First-principles data

B4ReTh (space group Cmmm, orthorhombic), (001)-plane biaxial strain: +1% by PBEsol -> DOS within ~0.4 eV of EF 0.300 states/eV per atom, E_strained − E_unstrained 3.615 meV/atom, mean in-plane stress σ∥ (positive = tensile) 5.085 GPa
ordered VW0.5Mo0.5S4 (space group P-6m2, hexagonal), (0001)-plane biaxial strain: -0.75% by RPBE -> DOS within ~0.4 eV of EF 0.275 states/eV per atom, degree of spin polarisation around EF -18.84 %, maximum local spin moment 0.699 μB
AlLi6Mg5 (space group P3m1, trigonal) by PBEsol -> DOS within ~0.4 eV of EF 0.347 states/eV per atom
NbSiC2 (space group P3m1), -0.75% uniaxial strain along [1-100] by PBE -> DOS within ~0.4 eV of EF 0.414 states/eV per atom
HfTi3Si8 (space group C222), +2% biaxial strain in the (001) plane by PBE -> DOS within ~0.4 eV of EF 0.356 states/eV per atom
CuCr2S4 (space group Fd-3m), at 5 GPa by r²SCAN -> DOS within ~0.4 eV of EF 0.329 states/eV per atom, degree of spin polarisation around EF 71.58 %, maximum local spin moment 2.900 μB
Al12MoTaTi2 (space group P4/mmm, tetragonal) by WC -> DOS within ~0.4 eV of EF 0.342 states/eV per atom
MoMnHgAl9 (space group P-6m2) by optB88-vdW -> DOS within ~0.4 eV of EF 0.603 states/eV per atom
WMo2SnTe8 (space group Pm), at 4 GPa by r²SCAN -> DOS within ~0.4 eV of EF 0.440 states/eV per atom
S5Se3TiW3 (space group P3m1, trigonal) by r²SCAN -> DOS within ~0.4 eV of EF 0.165 states/eV per atom
ordered Hf0.5Ti0.5Ge (space group Pmmn, orthorhombic) by LAK -> DOS within ~0.4 eV of EF 0.428 states/eV per atom
MoN2Ta (space group C2/m, monoclinic), uniaxial strain ε = -1.6% along [010] by PBEsol -> DOS within ~0.4 eV of EF 0.379 states/eV per atom
La2NiIn5Ga5 (space group I-4m2), -1.6% biaxial strain in the (001) plane by PBE -> DOS within ~0.4 eV of EF 0.401 states/eV per atom, E_strained − E_unstrained 4.374 meV/atom, mean in-plane stress σ∥ (positive = tensile) -1.621 GPa
AlAsIn2N2 (space group Pm, monoclinic), under biaxial strain of +1.6% in the (010) plane, other dimensions fixed by revPBE -> DOS within ~0.4 eV of EF 0.130 states/eV per atom
MoReSe8W2 (space group P3m1, trigonal), uniaxial strain ε = +2% along [1-100] by PBE+D3(BJ) -> DOS within ~0.4 eV of EF 0.252 states/eV per atom, degree of spin polarisation around EF 16.78 %, maximum local spin moment 0.379 μB, E_strained − E_unstrained 2.897 meV/atom, uniaxial tensile stress (negative in compression) 2.593 GPa
VSiC2 (space group P3m1), on the lattice of TaSiC2 by PBE -> DOS within ~0.4 eV of EF 0.567 states/eV per atom, degree of spin polarisation around EF 17.26 %, maximum local spin moment 0.540 μB
Nb2WMoS8 (space group Pmm2), +1% biaxial strain in the (010) plane by PBE+D3(BJ) -> DOS within ~0.4 eV of EF 0.432 states/eV per atom, E_strained − E_unstrained 2.822 meV/atom, mean in-plane stress σ∥ (positive = tensile) 2.472 GPa
MnS2 (space group Pa-3, cubic), with the lattice vectors of MnSe2 by r²SCAN -> DOS within ~0.4 eV of EF 0.351 states/eV per atom, degree of spin polarisation around EF 62.36 %, maximum local spin moment 3.542 μB [measured: unstrained MnS2 (Pa-3): ordered moment = 5 μB (for Mn, 4.2 K)]
AuMn (space group Pm-3m, cubic) by PBE -> DOS within ~0.4 eV of EF 0.586 states/eV per atom, maximum local spin moment 3.582 μB [measured: AuMn (phase not stated): ordered moment = 4.6 μB (for Mn, neutron diffraction)]
RuCo2NiSi8 (space group P2/m) by LDA -> DOS within ~0.4 eV of EF 0.344 states/eV per atom
Mo3NbO8 (space group C222, orthorhombic) by PBEsol (remark: doubtful: the run may have ended in a false, metastable or unconverged electronic or spin state) -> DOS within ~0.4 eV of EF 0.746 states/eV per atom, degree of spin polarisation around EF 13.37 %, maximum local spin moment 1.574 μB
C8NbSi7 (space group P3m1, trigonal) by r²SCAN -> DOS within ~0.4 eV of EF 0.114 states/eV per atom
C2GeNb (space group P3m1, trigonal) by WC -> DOS within ~0.4 eV of EF 0.225 states/eV per atom
FeGe2 (space group Fmmm, orthorhombic), (001)-plane biaxial strain: +1% by PBEsol -> DOS within ~0.4 eV of EF 0.455 states/eV per atom, maximum local spin moment 1.317 μB, E_strained − E_unstrained 2.603 meV/atom, mean in-plane stress σ∥ (positive = tensile) 3.113 GPa [measured: unstrained FeGe2 (tetragonal Al2Cu type, I4/mcm): ordered moment = 1.2 μB (for Fe)]